Computed values

[DFT-PBEsol] zinc-blende SiGe: calculated band gap = 0.46 eV; vs experiment: Si0.5Ge0.5 (alloy, amorphous): optical gap = 1.45 eV (film, hydrogenated a-Si,Ge:H, about 50 at.% Ge, glow discharge, Tauc plot)
[PBE0@PBE] La1 Nb1 O6 Sr2 (Pmm2, No. 25), -3% isotropic strain within the (001) plane: calculated band gap = 4.71 eV
[HSE06@PBE] Al3 In1 O6 (R3, No. 146), +0.8% isotropic strain within the (0001) plane: calculated band gap = 5.30 eV
[HSE06@PBE] Ca1 Hf1 O6 Pb1 Sr1 (F-43m, No. 216): calculated band gap = 4.32 eV
[LDA (VWN)] Hf1 Pt1 S4 (P2/m, No. 10), (001) biaxial strain, ε∥ = +1.6%, ε⊥ = 0: calculated band gap = 0.56 eV
[DFT-PBEsol] Mo2SeTe3, sheet, -0.5% uniaxial strain along a shortest lattice vector: calculated band gap = 1.16 eV
[DFT-PBEsol] Se4 Sn1 Ta1, nanosheet, biaxial strain ε∥ = -1%: calculated band gap = 0.00 eV
[DFT-PBE] ZrTiSe4, sheet: calculated band gap = 0.00 eV
[DFT (LDA)] La1 Pb1 Sn2 (P4/mmm, No. 123): calculated band gap = 0.00 eV
[DFT-PBEsol] Au1 Cr1 Fe1 Pt1 (Pmm2, No. 25): calculated band gap = 0.00 eV
[DFT-HSE06] O6 Pb1 Sn1 Ti2 (P4/mmm, No. 123): calculated band gap = 2.23 eV
[DFT-PBE] I2 N1 Na4 P1 (P3m1, No. 156): calculated band gap = 0.00 eV
[DFT-PBEsol] Co1 Mn1 Pd3 Pt3 (P-4m2, No. 115), uniaxial strain ε = -3.6% along [001]: calculated band gap = 0.00 eV
[RPBE] F6 Li2 Mn1 (P4_2/mnm, No. 136), (001) biaxial strain, ε∥ = -2.4%, ε⊥ = 0: calculated band gap = 2.44 eV
[WC] CdMgSSe (P3m1), +0.75% biaxial strain in the (0001) plane: calculated band gap = 1.46 eV
[RPBE] Ca2 Hf1 S6 Zr1 (R3, No. 146): calculated band gap = 1.67 eV
[HSEsol] C1 Mo1 N1 Ti1 (Pm, No. 6), in the CrTiCN lattice: calculated band gap = 0.00 eV
[mBJ] Cl1 Cs1 F1 H1 (Ima2, No. 46): calculated band gap = 8.02 eV
[revPBE] wurtzite ZnTe (P63mc): calculated band gap = 1.49 eV; vs experiment: ZnTe (P63mc): band gap = 2.3 eV (nanostructure, micro-photoluminescence of single nanowires at room temperature)
[DFT-PBE] Sb2 Se1 Te2, nanosheet, biaxial strain ε∥ = -0.5%: calculated band gap = 0.65 eV
[DFT-PBEsol] Mg3Zn3SSe5 (P3m1): calculated band gap = 1.70 eV
[DFT (LDA)] Ba2 O6 Ti1 Zr1 (Fm-3m, No. 225): calculated band gap = 2.31 eV; vs experiment: Ba2 O6 Ti1 Zr1 (alloy, Pm-3m): band gap = 3.3 eV (diffuse reflectance)
[HSE03] S3 Sn2 Te1 (R-3m, No. 166), uniaxial strain ε = -2% along [11-20] (remark: doubtful: the step to a band edge, which was taken from another method's bands, may not hold here): calculated band gap = 0.39 eV
[HSE06@PBE] wurtzite LiCl, shear strain of +4.5% between the [0001] and [11-20] directions: calculated band gap = 7.26 eV; vs experiment: unstrained LiCl (NaCl structure, Fm-3m): band gap = 9.3 eV